Simulation summary

- CuMnAs (space group P4/nmm, tetragonal), -2% biaxial strain in the (001) plane: PBEsol (remark: not the ground state) cell volume per atom 13 Å^3/atom
- Fr2MoCuI6 (space group Fm-3m), at 0.5 GPa: HSE06 (remark: not the ground state) unit-cell edge length a 11.49 Å, density 5.982 g/cm3, nearest-neighbor distance averaged over all atoms 3.082 Å, minimum first-shell coordination distance d_min of Cu 2.922 Å, longest Cu bond length in the first coordination shell 2.922 Å, dilatation ΔV/V -2.217 %
- CrMn2Ni (space group P4/mmm, tetragonal), +1.5% uniaxial strain along [100], other dimensions held: MEAM (force field) energy difference ΔE with respect to the unstrained lattice 1.184 meV atom⁻¹, uniaxial stress (tension positive) 2.035 GPa
- Ca6AgAuSn4 (space group I4/mmm): r2SCAN N(E) within ~0.4 eV of EF 0.435 states/eV per atom
- ordered Mg0.25Hg0.75O (space group P-43m, cubic): SCAN (remark: doubtful: it includes the strain energy of another functional's geometry) ΔEf -0.9 eV per atom
- Mg2Zn3Al (space group R-3m): PBEsol N(E) within ~0.2 eV of EF 0.320 states/eV per atom, isotropic shear modulus μ (Hill approximation) 22.70 GPa, VRH Young's modulus 61.28 GPa, elastic stiffness c11 103.2 GPa, elastic stiffness c12 54.68 GPa, elastic stiffness c13 47.80 GPa
- ordered In0.5Ga0.5P0.25Sb0.25As0.5 (space group Pm, monoclinic): r2SCAN mean separation ⟨d⟩ between arsenic and its 4 closest neighbors 2.567 Å
- In2NP (space group P3m1), +0.75% biaxial strain in the (0001) plane: PBEsol energy difference ΔE with respect to the unstrained lattice 0.968 meV atom⁻¹, half-trace of the in-plane stress tensor (compression negative) 1.002 GPa
- AgGaTe2O8 (space group C2/m, monoclinic): revTPSS cell volume per atom 15 Å^3/atom
- Ga6AlAsSb6 (space group Imm2), +0.5% uniaxial strain along [100]: PET-OMAD-S (machine-learned potential) lowest zone-centre optic mode frequency (negative when imaginary) 36.66 cm⁻¹
- BaMgAg2Al (space group Imm2, orthorhombic): PBEsol cell volume per atom 24 Å^3/atom
- YScCO (space group P63mc, hexagonal): r2SCAN total (electronic + ionic) dielectric constant 21
- BeCdO2 (space group I-42d, tetragonal): PBEsol cell volume per atom 10 Å^3/atom
- TaTi3S4Se4 (space group P3m1, trigonal), on the lattice of TaMo3S4Se4: r2SCAN+D3(BJ) lowest zone-centre optic mode frequency (negative when imaginary) 14.75 cm⁻¹
- VRuPtAu (space group Pmmm): PBEsol cell volume per atom 14 Å^3/atom
- HfO2 (space group P42/nmc), -1% uniaxial strain along [110]: LDA calculated band gap Eg 4.5 eV [experimental value: unstrained HfO2 (monoclinic, P21/c): band gap 5.7 eV]
- HfVSi (space group P4/nmm): r2SCAN ΔEf -0.8 eV per atom
- antiperovskite Sr3SnO (space group Pm-3m), -1.6% uniaxial strain along [001]: PBEsol lowest zone-centre optic mode frequency (negative when imaginary) 82.81 cm⁻¹
- Ga4SnSb2Te (space group I-42m), at 4 GPa: HSE06 calculated band gap Eg 1.1 eV
- Ca3Sn2Cu2As4 (space group P-3m1): HSE06 ΔEf -0.8 eV per atom
- Ag2PtF6 (space group R-3, rhombohedral), +2.25% shear strain between [1-100] and [0001]: LDA (remark: doubtful: it relaxed to a cell whose proportions differ from the given one's by over 8%) calculated band gap Eg 1.8 eV
- Ca2FeO3 (space group P-3m1, trigonal): optB88-vdW (remark: doubtful: it includes the strain energy of another functional's geometry) ΔEf -2.6 eV per atom
- Sr2K2NiO2Se2 (space group I4/mmm, tetragonal): HSE06 cell volume per atom 21 Å^3/atom
- YNiNS (space group R-3m, rhombohedral): r2SCAN calculated band gap Eg 0.0 eV
- MgRh2NiC (space group P4/mmm, tetragonal), -2.4% biaxial strain in the (110) plane: r2SCAN ε⊥ (normal to the (110) plane) 2.121 %
- V4Mo2N3 (space group C2, monoclinic): PBEsol (remark: without LO-TO splitting) ω_max(Γ) 687 cm⁻¹
- 4H-silver, -1% biaxial strain in the (0001) plane: EAM (force field) (remark: without LO-TO splitting) ω_max(Γ) 171 cm⁻¹
- Cd2PtAg (space group P4/mmm, tetragonal): LDA+SOC N(E) within ~0.2 eV of EF 0.301 states/eV per atom
- CaZnSe2 (space group R-3m): WC (remark: doubtful) electron effective mass 0.32 m_e
- ZnInGaTe2S2 (space group P1, triclinic): GW (G0W0 from r2SCAN) calculated band gap Eg 2.2 eV
- Pd5CdAs (space group P4/mmm), on the lattice of Pd5InAs: PBEsol electron-phonon resistivity at 300 K 9 μΩ-cm
- CuBiS2 (space group Pnma): PET-MAD-S 1.6 (machine-learned potential) cell volume per atom 22 Å^3/atom [experimental value: volume 21.81 Å³/atom (diffraction)]